{"formula": "monoclinic ScHf₅N₄", "sg": "C2/m", "case": "dilute Ta impurity", "xc": "r²SCAN", "heat of solution of Ta [eV]": 0.63, "heat of solution of Ta at saturation [eV]": 0.63, "change of volume by one atom of Ta [Å³]": -3.6}
{"formula": "tetragonal CaNi₂P₂", "sg": "I4/mmm", "xc": "r²SCAN", "magnetic moment [μB per atom]": 0.00}
{"formula": "CsCl-type HfRh", "xc": "GGA-PBEsol", "volume [Å³ per atom]": 16.9, "measured": "volume 16.80 Å³/atom (diffraction)"}
{"formula": "orthorhombic Ca₂Ag₅", "sg": "Ibam", "case": "neutral calcium monovacancy", "xc": "r²SCAN", "change of the net moment by a vacancy [μB]": 0.00}
{"formula": "trigonal CaInIO₆", "sg": "P3̄1c", "xc": "HSE", "computed band gap [eV]": 4.29}
{"formula": "orthorhombic In₃Te", "sg": "Imma", "xc": "r²SCAN+rVV10", "volume [Å³ per atom]": 28.4}
{"formula": "tetragonal Mg₃Ag₄Sn", "sg": "P4/mmm", "xc": "r²SCAN", "shear modulus [GPa]": 27, "Young's modulus [GPa]": 73}
{"formula": "zincblende AlAs", "xc": "G0W0 with the Wannier-Mott model (from r²SCAN)", "remark": "estimated for the indirect exciton, with the direct one at 3.23 eV, and with the binding by the Wannier-Mott model", "computed optical gap by G0W0 and the Bethe-Salpeter equation [eV]": 2.42, "measured": "band gap 2.16 eV"}